iron titanium oxide (Fe7Ti5O18) (P1, No. 1)
functional: r2SCAN+U
maximum local moment m_max: 3.94 μB
spontaneous magnetization: 0.74 T
E(lowest non-FM order) − E(FM): -43 meV per magnetic atom

Ti2Mn4Al3 intermetallic (P-3m1, No. 164)
functional: DFT (r2SCAN)
maximum local moment m_max: 3.13 μB
spontaneous magnetization: 0.00 T
absolute value of the spin polarization at EF: 0.00 %

Cr2TiO5 (Cmcm)
functional: DFT (r2SCAN)
remark: the magnetic order is undecided
maximum local moment m_max: 2.37 μB
spontaneous magnetization: 0.80 T
E(lowest non-FM order) − E(FM): 1 meV per magnetic atom

Gd2O2Te (I4/mmm, No. 139)
functional: DFT (r2SCAN)
maximum local moment m_max: 6.85 μB
spontaneous magnetization: 0.00 T
E(lowest non-FM order) − E(FM): -6 meV per magnetic atom

BeB12C2 (R-3m, No. 166)
functional: DFT (r2SCAN)
maximum local moment m_max: 0.17 μB
spontaneous magnetization: 0.00 T
E(lowest non-FM order) − E(FM): -34 meV per magnetic atom

barium copper vanadium oxide (BaCu2V2O8) (I-42d, No. 122)
functional: r2SCAN+U
maximum local moment m_max: 0.71 μB
spontaneous magnetization: 0.00 T
E(lowest non-FM order) − E(FM): -13 meV per magnetic atom

half-Heusler MnNiSb (F-43m)
functional: DFT (r2SCAN)
maximum local moment m_max: 3.88 μB
spontaneous magnetization: 0.93 T
absolute value of the spin polarization at EF: 56 %
E(lowest non-FM order) − E(FM): 162 meV per magnetic atom
experiment: ordered moment = 3.79 μB (for Mn, at 15 K, by polarised neutron scattering), saturation magnetisation = 0.84 T (cubic, 298 K)

Ti2V2Co intermetallic (I4/mmm, No. 139)
functional: DFT (r2SCAN)
remark: the magnetic order is undecided
maximum local moment m_max: 1.19 μB
spontaneous magnetization: 0.00 T
absolute value of the spin polarization at EF: 0.00 %
E(lowest non-FM order) − E(FM): -3 meV per magnetic atom